Task: estimate the PET-OMAD-S (machine-learned potential) result for Pb2ZnS2Se (space group #156) (remark: without LO-TO splitting).
Answer: highest phonon wavenumber at q = 0 (without LO–TO splitting) 259 cm⁻¹

Q: What does DFT-PBE give for ScCuOS (space group #25)?
A: The Hill-averaged shear modulus G_H is 47.29 GPa, the Young's modulus (Voigt–Reuss–Hill average) is 120.7 GPa, the VRH Poisson's ratio is 0.277, the polycrystalline longitudinal sound velocity is 5.957 km s⁻¹ and the polycrystalline transverse sound velocity is 3.311 km s⁻¹.

Q: What does DFT-PBEsol give for Cu2HgHfS4 (space group #121) (remark: doubtful)?
A: The ε_∞ (isotropic average) is 9.679 and the direction-averaged n(0) is 3.111.

Task: estimate the DFT-PBEsol result for WMoN2 (space group #44) (ε_[100] = +1%, uniaxial) (remark: doubtful: the average over energy may be far from the value at the Fermi level itself, and can even change the other way).
Answer: DOS within ~0.2 eV of E_F 0.421 states/eV per atom

Task: estimate the MACE-MPA-0 (machine-learned potential) result for PbSiCSn (space group #156).
Answer: formation energy 0.12 eV per atom

Task: estimate the non-SCC DFTB (tight binding) result for silicon(IV) oxide (space group #19).
Answer: average volume per atom 13.5 A^3/atom
As measured, SiO2 (P212121) has a volume of 15.57 Å³/atom (diffraction).

Task: estimate the DFT-r2SCAN result for V3Ge (space group #223) (cell parameters taken from V3Sn).
Answer: DOS within ~0.2 eV of E_F 1.328 states/eV per atom

Task: estimate the MACE-MPA-0 (machine-learned potential) result for Fe2Pt3Ni3 (space group #99) (biaxial ε_∥ = +0.75%, (001) plane).
Answer: average volume per atom 13.3 A^3/atom